First-principles data

formula  symmetry  case  experiment  functional  average volume per atom [Å³ per atom]
Ba3SnTi2O9  P4/mmm  +0.5% biaxial strain in the (100) plane  -  r²SCAN+D3(BJ)-ATM  13
V2Ni intermetallic  Fm-3m, #225  at p = 12 GPa  -  PET-OMat-S (machine-learned potential)  14
lanthanum silver copper germanide (La2AgCuGe4)  P-4m2, #115  -  -  DFT-PBEsol  22
ZrSi3C2Ge2  P3m1, #156  -  -  DFT-r2SCAN  15
HfO2  P42/nmc  +3% biaxial strain in the (001) plane  unstrained HfO2 (P21/c): volume = 11.53 Å³/atom (diffraction)  PET-MAD-S 1.6 (machine-learned potential)  12
layered LiCoO2  R-3m  -  volume = 8.06 Å³/atom (diffraction)  PBE+U  8
rubidium cobalt sulfide (Rb2Co3S4)  Fmmm, #69  -  -  WC  21
tantalum vanadium nitride (TaV2N3)  P-6m2, #187  -  -  DFT (LDA)  9
barium strontium titanium oxide (Ba2SrTi3O9)  Pmm2, #25  under uniaxial strain of +0.5% in the [100] direction  -  DFT-PBE  13
orthorhombic perovskite rubidium niobate  -  -  volume = 13.63 Å³/atom (300 K, diffraction)  DFT-r2SCAN  14
epsilon-titanium(II) hydride  I4/mmm, #139  -  volume = 7.25 Å³/atom (diffraction)  rev-vdW-DF2  7
Ge3Si  P3m1, #156  -1.5% isotropic strain within the (0001) plane  -  rSCAN  22